First-principles data

Na2TaNbO6 in Imm2 was studied in r2SCAN, where its calculated direct band gap equals 2.634 eV.
NaIn$_{2}$I$_{3}$ in Immm was studied in GAM, where its calculated direct band gap equals 2.170 eV.
Within HSE06+D3(BJ), CH$_{8}$N$_{4}$O$_{4}$S in P$\bar{1}$ (under 2 GPa) is found to have a calculated direct band gap of 7.027 eV.
Within HSE06, tetrabasic lead sulfate (Pb$_{5}$SO$_{8}$) is found to have a calculated direct band gap of 3.364 eV.
stannite Cu$_{2}$HgSiTe$_{4}$ (under 1 GPa) was studied in r2SCAN0, where its calculated direct band gap equals 1.673 eV.
C8H26Al2N4 in P-1 (at 1.5 GPa) was studied in HSE06+D3, where its calculated direct band gap equals 5.212 eV.
Within r2SCANh, BaCF in C2/m (strained +4.5% in shear between [100] and [010]) is found to have a calculated direct band gap of 4.455 eV.
rutile stannic oxide in P4$_{2}$/mnm (ε$_{biax}$ = -1.5% in the (100) plane) was studied in B3LYP, where its calculated direct band gap equals 3.380 eV. In the lab, unstrained SnO2 (rutile, P42/mnm) shows a band gap of 3.7 eV (0 K).
Ca$_{2}$Al$_{2}$S$_{5}$ in P$\bar{3}$m1 (cell parameters taken from Ca$_{2}$Al$_{2}$Se$_{5}$) was studied in MN12-SX, where its calculated direct band gap equals 2.553 eV.
Within HSE06+D3, C18H10Cl2O2S2 in P-1 (at 3 GPa) is found to have a calculated direct band gap of 1.907 eV. Experiment gives C18H10Cl2O2S2 (P-1) at ambient pressure an optical gap of 2.08 eV (295 K, optical spectroscopy).
Within r2SCANh, In$_{5}$Ga$_{3}$Se$_{8}$ in Pm (cell parameters taken from In$_{5}$Ga$_{3}$S$_{8}$) is found to have a calculated direct band gap of 1.866 eV.
Pb5STe2Se2 in Imm2 (+1.5% uniaxial strain along [010], other dimensions held) was studied in PBEsol, where its calculated direct band gap equals 0.266 eV.